[r2SCAN] U3Pt4 (#148): shear elastic modulus = 24 GPa, Young's modulus = 69 GPa
[HSE06] molybdenum trioxide (#197): calculated E_g = 2.79 eV [experiment: MoO3 (Pnma): band gap = 2.9 eV (crystalline)]
[HSE06] ZnAl2SnP4 (#82): calculated min. direct gap = 2.18 eV
[r2SCAN+rVV10] sodium nitrate (#212): cell volume per atom = 24.0 Å³ per atom [experiment: NaNO3 (R-3c): volume = 12.28 Å³/atom (diffraction)]
[HSE06] SrCaTeSe (Pmmn): calculated E_g = 2.37 eV
[r2SCAN] TiAlGe (P4/nmm): magnetic moment = 0.00 Bohr magnetons per atom
[r2SCAN+U] LaBi8Fe7(BO3)16 (#2): compression modulus = 140 GPa
[GW (G0W0 from r2SCAN)] ordered Mg0.5Zn0.5O (#141), start: r²SCAN: calculated E_g = 4.51 eV [experiment: Mg0.5Zn0.5O (alloy): band gap = 4.5 eV (film, metastable solid solution)]